First-principles data

## monoclinic Ca2ZrSnS6 [P2_1/c], (001) plane strained biaxially by +1.6%
r²SCAN results
harmonic average of the effective mass of holes over crystal directions: 0.601 m0
strain energy: 4.827 meV atom⁻¹
avg. in-plane stress (+ = tension): 2.190 GPa

## tetragonal Hf7Ru [I4/mmm]
GGA-PBEsol results
calculated bandgap: 0.00 eV

## hexagonal molybdenum diphosphide (MoP2) [P6/mmm]
GGA-PBEsol results
mean atomic volume: 13.5 Å³/atom

## cubic ordered Zr0.75Ti0.25O2 [P-43m]
GW (G₀W₀@PBEsol) results
calculated min. direct gap: 5.397 eV

## tetragonal carbon ditelluride (CTe2) [P4_2/mnm]
evGW@r2SCAN results
calculated bandgap: 2.21 eV

## monoclinic C14H8N2 [P2_1], under 3 GPa pressure
rVV10 results
remark: doubtful: this method may have relaxed the cell to another structure than the given one; without LO-TO splitting
top zone-centre optical mode: 3183 cm-1

## orthorhombic uranium dibismuthide (UBi2) [Pnma]
HSE results
magnetic moment: 0.85 μB per atom

## La2Ni3 [Cmce], +1% uniaxial strain along [001]
r²SCAN results
calculated bandgap: 0.00 eV

## orthorhombic GaAl4NAs4 [Imm2]
r²SCAN results
enthalpy of formation: -0.58 eV atom⁻¹

## tetragonal Sn2TiO4 [P4_2/mbc], uniaxial [110] strain of -3%
HSE results
calculated min. direct gap: 1.951 eV
lab value: Sn2TiO4 (P42/mbc): optical gap 1.5 eV (roughly, the onset of the photovoltage, at an unstated temperature, by surface photovoltage spectroscopy, on a powder)

## orthorhombic ordered K0.2Na0.8Cl [Immm]
r²SCAN results
calculated bandgap: 5.78 eV

## orthorhombic Ti2CuAl [Pmmm], (001) plane strained biaxially by +3%
r²SCAN results
a-axis lattice constant: 2.956 Å
b-axis lattice constant: 4.061 Å
unit cell dimension c: 10.40 Å
volumetric mass density: 4.955 g/cm³
mean NN distance: 2.542 Å
shortest Al nearest-neighbour distance: 2.554 Å

## tetragonal CClP [I4mm]
MACE-MPA-0+D3(BJ) (machine-learned potential) results
single-crystal elastic constant C11: 2.75 GPa
single-crystal elastic constant C12: 8.16 GPa
single-crystal elastic constant C13: 2.35 GPa
single-crystal elastic constant C33: 27.27 GPa
single-crystal elastic constant C44: -2.58 GPa

## VWSiC3 [P3m1]
HSE12s results
DOS near EF (about ±0.2 eV): 0.289 states/eV per atom

## MgTiBr6 [R-3]
WC results
lowest zone-center optical phonon frequency (negative if imaginary): 62.83 cm-1

## rhombohedral Ta2GaC [R-3m]
r2SCAN+SOC results
DOS near EF (about ±0.2 eV): 0.463 states/eV per atom
average Fermi velocity: 4.972 10⁵ m/s

## orthorhombic Rb2PbTe2 [Ibam]
r²SCAN results
harmonic average of the effective mass of holes over crystal directions: 1.639 m0

## monoclinic CoPb2 [C2/m]
HSE03 results
remark: doubtful: it relaxed to a cell whose proportions differ from the given one's by over 8%
DOS near EF (about ±0.2 eV): 0.403 states/eV per atom
spin polarization around the Fermi energy: -6.53 %
largest local magnetic moment (spin contribution): 2.018 μ_B

## Rh5AgP [P4/mmm]
r²SCAN results
enthalpy of formation: -0.12 eV atom⁻¹

## tetragonal BaPbCoGe2 [I4mm], lattice parameters set to BaPbRhGe2 values
optB88-vdW results
DOS near EF (about ±0.2 eV): 0.700 states/eV per atom

## AgCuHgGeTe4 [P1]
N12 results
remark: doubtful: it includes the strain energy of another functional's geometry
enthalpy of formation: -0.06 eV atom⁻¹

## TaAu5 [P4/mmm]
EAM (force field) results
remark: doubtful: it relaxed to a cell whose proportions differ from the given one's by over 8%
mean atomic volume: 17.3 Å³/atom

## tetragonal TiRu4Al3 [P4/mmm]
PET-OMat-S (machine-learned potential) results
K0: 198 GPa

## rhombohedral Rb2K2CdP2 [R-3m]
r²SCAN results
elastic-constant Debye temperature TD: 169.9 K

## orthorhombic In3PAs2 [Imm2]
HSE results
calculated bandgap: 0.69 eV
lab value: In3PAs2 (alloy, F-43m): band gap 0.7 eV (0 K, transmission edge and photoluminescence)

## tetragonal Li2TlNbO4 [I-42m]
GGA-PBEsol results
low-frequency dielectric constant: 13.2

## trigonal ordered GaSe0.625S0.375 [P3m1], (0001) plane strained biaxially by -1%
r2SCAN+D3(BJ) results
strain energy: 2.140 meV atom⁻¹
avg. in-plane stress (+ = tension): -1.397 GPa

## NbRu2Ni [P4/mmm], -1.2% biaxial strain in the (100) plane
r²SCAN results
unit cell dimension c: 3.678 Å
volumetric mass density: 10.84 g/cm³
mean NN distance: 2.642 Å
shortest Ru nearest-neighbour distance: 2.642 Å
distance from ruthenium to the furthest atom in its first coordination sphere: 2.714 Å
relative change in the (100) interplanar spacing: 1.180 %

## B2 NiTi, under 8 GPa pressure
GGA-PBEsol results
mean atomic volume: 12.6 Å³/atom
lab value: NiTi (P21/m) at ambient pressure: volume 13.64 Å³/atom (diffraction)

## Pd3Zn8 [C2/m]
HISS results
DOS near EF (about ±0.4 eV): 0.209 states/eV per atom

## cubic Y4C3 [I-43d], under 1.5 GPa pressure
DFT-LDA results
calculated bandgap: 0.18 eV

## tetragonal YTiGe [I4/mmm]
r²SCAN results
DOS near EF (about ±0.2 eV): 0.440 states/eV per atom
spin polarization around the Fermi energy: 40.95 %
largest local magnetic moment (spin contribution): 1.000 μ_B